Calculated properties

Calculations on YAgOS [R-3m] with GGA-PBEsol (remark: without LO-TO splitting) yield a maximum zone-center phonon frequency (no LO-TO splitting) of 478 1/cm. With mBEEF, we obtain for ordered Cd0.5Hg0.5Se [P4/mmm] an average DOS within approximately ±0.4 eV of the Fermi level of 0.272 states/eV per atom. Calculations on HfNbPd intermetallic [P4/nmm] with GGA-PBEsol yield a Voigt-Reuss-Hill Poisson ratio ν_VRH of 0.343, a polycrystalline longitudinal elastic wave velocity v_l of 4.467 km/s, an aggregate shear-wave velocity V_S of 2.185 km/s and a Debye temperature Θ_D from the average sound velocity of 280.7 K. With HSE06+D3(BJ), we obtain for hafnium platinum selenide (HfPt2Se6) [R-3] (same cell size and shape as HfPt2S6) a calculated VBM–CBM gap of 0.6 eV. Calculations on Cs2SrCaI2Br4 [I4/mmm] with optB88-vdW+U+SOC yield a calculated VBM–CBM gap of 3.7 eV. Calculations on ordered Sn0.375Si0.625 [R3m] (P = 4 GPa) with r²SCAN (remark: without LO-TO splitting) yield a maximum zone-center phonon frequency (no LO-TO splitting) of 489 1/cm. With HSE, we obtain for rubidium scandium oxide (RbScO2) [P63/mmc] (ε_[1-100] = +1%, uniaxial) a volume of 15 Å³/atom. Experimentally, unstrained RbScO2 (P63/mmc) has a volume of 14.63 Å³/atom (diffraction). With GGA-PBEsol, we obtain for Ga2SbTe2Se2 [Cm] (remark: doubtful: the cell and its end members may not have kept one structure) a mixing energy relative to Ga2SbSe4 and Ga2SbTe4 in the I4/m structure of 9.820 meV/atom. Calculations on BaCa5Sr2Ta4O18 [P-6] with r²SCAN yield a volumetric mass density of 5.616 g/cm3, a ⟨d_NN⟩ of 2.074 Å, a length of lattice vector a of 5.730 Å, a c-axis lattice parameter of 15.85 Å, a mean bond length at the Ba site for 6-fold coordination of 2.803 Å and a mean bond length at the Ca site for 6-fold coordination of 2.433 Å. With PET-OMAD-S (machine-learned potential), we obtain for LaRhPb3 intermetallic [I4mm] a volume of 27 Å³/atom. Calculations on ordered Mg0.6Zn0.4O [I4/mmm] (P = 12 GPa) with r²SCAN yield a length of lattice vector a of 2.933 Å, a c-axis lattice parameter of 20.76 Å, a volumetric mass density of 5.277 g/cm3, a ⟨d_NN⟩ of 2.056 Å, a shortest O nearest-neighbour distance of 2.038 Å and a first-shell O bond distance (max.) of 2.118 Å. Calculations on Hf2Nb5 intermetallic [R-3m] with GGA-PBEsol yield a lowest ω_opt(Γ) (< 0 if imaginary) of 29.09 1/cm. Calculations on Na3AgBr3I [Pm-3m] with PBE0 yield a compression modulus of 23 GPa. Calculations on ordered RbBr0.75I0.25 [Cmmm] with r²SCAN yield a low-frequency dielectric constant of 5. Calculations on Au3Pd intermetallic [Fmmm] with optPBE-vdW yield a volume of 18 Å³/atom. Calculations on ScIrZn2 intermetallic [I4/mmm] with GGA-PBEsol yield an average DOS within approximately ±0.2 eV of the Fermi level of 0.345 states/eV per atom, a ⟨v_F⟩ of 6.645 10⁵ m/s, a Voigt–Reuss–Hill shear modulus of 54.30 GPa, a Hill-averaged Young's modulus of 145.3 GPa, a single-crystal elastic constant C11 of 200.7 GPa and a single-crystal elastic constant C12 of 138.7 GPa.